Simulation summary

When orthorhombic Ni5ZnAl2 (Cmmm) is calculated with DFT-PBEsol, the mean density of states in a window of roughly ±0.2 eV centred on EF is 0.296 states/eV per atom. When monoclinic C14H8Se2 (P21/c) (pressure: 6 GPa) is calculated with HSE06+D3, the volume per atom is 9.2 Å³ per atom. When C14H8Se2 (P21/c) at ambient pressure is measured, the volume is 12.07 Å³/atom (298 K, diffraction). When orthorhombic ScB3N4 (Amm2) (Ima2 ordering) is calculated with DFT-PBEsol, the volume per atom is 8.0 Å³ per atom. When orthorhombic ordered Ta0.5Nb0.5B2 (Cmmm) is calculated with DFT-r2SCAN, the calculated E_gap is 0.00 eV. When K2Ga2As3 (P21/c) is calculated with GAM, the electron band mass is 0.17 m_0. We ran r2SCAN+D4 on triclinic C22H24S2 (P-1) (pressure: 1.5 GPa) (remark: doubtful) and found that its harmonic mean of the directional hole effective masses is 2.210 m_0. We ran DFT-r2SCAN on tetragonal MoPd8 (I4/mmm) (under biaxial strain of +1.5% in the (001) plane) and found that its strain energy Es is 3.940 meV/atom and its mean in-plane normal stress in the tension-positive convention is 2.621 GPa. We ran DFT-HSE06 on orthorhombic Ru3Ni (Imm2) and found that its incompressibility is 324 GPa.